DFT results

We ran PBEsol on MgCu₂SnTe₄ in P4̄2m, tetragonal and found that its elastic stiffness c33 is 65.29 GPa, its elastic stiffness c44 is 21.61 GPa, its Poisson's ratio (Voigt–Reuss–Hill average) is 0.345, its polycrystalline P-wave velocity is 3.592 km s⁻¹, its aggregate shear-wave velocity VS is 1.748 km s⁻¹ and its θD from elastic constants is 189.6 K.

When Ca₂SnSe₂S in Imm2, orthorhombic is calculated with r2SCAN, the ΔEf is -1.7 eV atom⁻¹.

Measurements on Mo3Pt (Pm-3n) find a volume of 15.50 Å³/atom (diffraction). When A15 Mo3Pt in Pm-3n is calculated with LDA, the atomic volume is 15 Å³ per atom.

We ran r2SCAN on CaIn2B2O7 in R32 (at 2 GPa) (remark: without LO-TO splitting) and found that its highest-frequency Γ mode without LO–TO splitting is 1276 1/cm.

When Ca₄Ta₂O₉ in P6₃/m, hexagonal is calculated with r²SCAN+D3(BJ)-ATM, the harmonic mean of the directional hole effective masses is 2.968 m_0.

When Hf₄SnC₂Se in P6̄m2, hexagonal is calculated with optB86b-vdW, the N(E) within ~0.2 eV of EF is 0.325 states/eV per atom.

When chalcopyrite GaAlAs2 in I-42d is calculated with r2SCAN, the ΔEf is -0.5 eV atom⁻¹.

When FrRbK₂OI₂ in I4mm, tetragonal is calculated with r2SCAN, the atomic volume is 40 Å³ per atom.

When ordered TiTa₀.₅Nb₀.₅Cu₄ in C2/m, monoclinic (+1% biaxial strain in the (010) plane) is calculated with PBEsol, the N(E) within ~0.4 eV of EF is 0.441 states/eV per atom, the E_strained − E_unstrained is 2.952 meV per atom and the mean biaxial stress (tension positive) is 3.615 GPa.

We ran HSE06 on iron(III) tantalate in I4̄m2, tetragonal (-3.6% biaxial strain in the (001) plane, other dimensions held) and found that its calculated E_gap is 3.3 eV.

We ran HSE06 on ordered PbSn₂Se₂.₅Te₀.₅ in P3m1, trigonal and found that its calculated E_gap is 0.4 eV.

We ran PBEsol on vanadium diboride in R3̄m, rhombohedral (+1.6% uniaxial strain along [0001]) and found that its N(E) within ~0.2 eV of EF is 0.198 states/eV per atom, its E_strained − E_unstrained is 3.799 meV per atom and its uniaxial stress (+ tensile, − compressive) is 8.856 GPa.